DFT results

When the (001) surface plane of monoclinic scandium iron telluride Sc4FeTe [C2/c, monoclinic] (10.1 Å thick film) is calculated with DFT (r2SCAN), the calculated Eg is 0.00 eV.

When monoclinic Bi2ScSbTe6 [Pm, monoclinic] is calculated with HISS, the calculated Eg is 1.12 eV.

We ran DFT (PBEsol) on tetragonal SnC5Si2 [I-4, tetragonal] and found that its calculated Eg is 0.84 eV.

We ran DFT (PBEsol) on the (001) surface plane of cubic strontium copper germanide SrCuGe [P213, cubic] (12.9 Å thick film) and found that its calculated Eg is 0.00 eV.

When a slab model of the (100) surface of intermetallic Pd4Au5 (approx. thickness: 8 Å, orientation: {110} (parent cubic basis), substitution: Ag for outermost Au) is calculated with hybrid DFT (HSE06), the calculated Eg is 0.00 eV.

We ran DFT-LDA on a 2D form of monoclinic W2TaS3Se3 [Cm, monoclinic] (1L nanosheet) and found that its calculated Eg is 0.00 eV.

When 1T-PtS2 is calculated with HSE06+D3(BJ), the calculated Eg is 1.13 eV. Experimentally, PtS2 (P-3m1) has a band gap of 0.95 eV.

When the (110) surface plane of tetragonal intermetallic Ti3Mo2Pt [P4/mmm, tetragonal] (8.9 Å thick film) is calculated with hybrid DFT (HSE06), the calculated Eg is 0.00 eV.

When the (110) surface of MgZrZn2 [Fm-3m] (16.1 Å film) is calculated with r²SCAN+D3(BJ), the calculated Eg is 0.00 eV.

We ran BEEF-vdW on the (010) surface plane of orthorhombic GaIn4AsSb4 [Imm2, orthorhombic] (9.0 Å thick film) and found that its calculated Eg is 0.49 eV.

We ran HSE12s on the (100) surface plane of tetragonal intermetallic TaCo3 [I4/mmm, tetragonal] (9.0 Å thick film) and found that its calculated Eg is 0.00 eV.

We ran DFT (r2SCAN) on the (010) surface plane of monoclinic intermetallic Sr3In4Ga2 [C2/m, monoclinic] (9.7 Å thick film) and found that its calculated Eg is 0.00 eV.

We ran hybrid DFT (HSE06) on the (110) surface plane of thortveitite-type Co2As2O7 (5.0 Å thick film) and found that its calculated Eg is 3.77 eV.

We ran hybrid DFT (HSE06) on rhombohedral intermetallic Sc4Pd2AuIn [R-3m, rhombohedral] and found that its calculated Eg is 0.00 eV.

When Mg3N2 [R-3c] is calculated with sX-LDA, the calculated Eg is 1.89 eV. In the lab, Mg3N2 (Ia-3) shows a band gap of 2.8 eV.

We ran hybrid DFT (HSE06) on the (110) surface plane of tetragonal ordered Sr0.5Ca0.5Ag [P4/mmm, tetragonal] (8.0 Å thick film) and found that its calculated Eg is 0.00 eV.

We ran hybrid DFT (HSE06) on the (11-20) surface plane of rhombohedral Ge5S2Se2Te [R3m, rhombohedral] (7.8 Å thick film) and found that its calculated Eg is 1.43 eV.

When the (11-20) surface of BaAuSn [P-6m2] (9.8 Å film) is calculated with WC, the calculated Eg is 0.00 eV.

We ran r²SCAN+rVV10 on the (001) surface of RuIr [Pmma] (4.7 Å film) and found that its calculated Eg is 0.00 eV.

When the (100) surface plane of tetragonal intermetallic IrNi [I41/amd, tetragonal] (7.3 Å thick film) is calculated with TM, the calculated Eg is 0.00 eV.

We ran hybrid DFT (HSE06) on the (100) surface plane of monoclinic intermetallic Mn3Zn2Ga2 [C2/m, monoclinic] (13.4 Å thick film) and found that its calculated Eg is 0.00 eV.

We ran DFT (r2SCAN) on RbTlIn2Cl4 [P2/m] and found that its calculated Eg is 2.45 eV.

When the (0001) surface of hcp Ba [P63/mmc] (10.7 Å film) is calculated with r²SCAN+D3(BJ), the calculated Eg is 0.00 eV. Measurements on bulk Ba (phase not stated) find a band gap of 0 eV (metallic, no gap).

When orthorhombic Mo2TaBC [Pmc21, orthorhombic] is calculated with hybrid DFT (HSE06), the calculated Eg is 0.00 eV.